Simulation summary

## AgVOSe (Pmm2)
PET-OMat-S (machine-learned potential) results
average volume per atom: 19.6 Å³/atom

## ordered In0.25Ga0.75S (P3m1)
rev-vdW-DF2 results
average volume per atom: 22.8 Å³/atom

## VFeNiGe (F-43m)
PBE results
remark: doubtful
average volume per atom: 12.2 Å³/atom

## Al8C3N4 (R-3m), P = 10 GPa
PBEsol results
average volume per atom: 10.5 Å³/atom
experiment: Al8C3N4 (R-3m) at ambient pressure: volume = 10.93 Å³/atom (diffraction)

## cubic SrSnO3 (Pm-3m)
PBEsol results
average volume per atom: 13.4 Å³/atom
experiment: SrSnO3 (Pnma): volume = 13.07 Å³/atom (diffraction)

## wurtzite CdSe
r2SCAN+D3(BJ) results
average volume per atom: 28.3 Å³/atom
experiment: volume = 28.05 Å³/atom (diffraction)

## Ge7Sn (R3)
SevenNet-l3i5 (machine-learned potential) results
average volume per atom: 23.2 Å³/atom

## Ga2TeSe (P3m1), at 6 GPa
MACE-MPA-0+D3(BJ) (machine-learned potential) results
average volume per atom: 23.6 Å³/atom

## Sn2TiN2O (I4/mmm)
SevenNet-l3i5 (machine-learned potential) results
average volume per atom: 13.7 Å³/atom

## LaYFe2O6 (P4/mmm)
PBE results
average volume per atom: 11.1 Å³/atom

## HfSiGeO6 (P2)
MACE-MPA-0 (machine-learned potential) results
average volume per atom: 18.3 Å³/atom

## BaLa2TiO6 (R32), P = 2 GPa
PBE results
average volume per atom: 17.7 Å³/atom

## ordered Hf0.75Zr0.25N (Imm2), -1% [010] uniaxial strain
r2SCAN results
average volume per atom: 11.6 Å³/atom

## AlB2-type ThAl2
PBEsol results
average volume per atom: 22.8 Å³/atom
experiment: volume = 23.13 Å³/atom (diffraction)

## Mg2TiO4 (P-3m1)
MACE-MPA-0 (machine-learned potential) results
average volume per atom: 11.7 Å³/atom

## ordered W0.5Mo0.5N (Pmm2)
PBE results
average volume per atom: 10.3 Å³/atom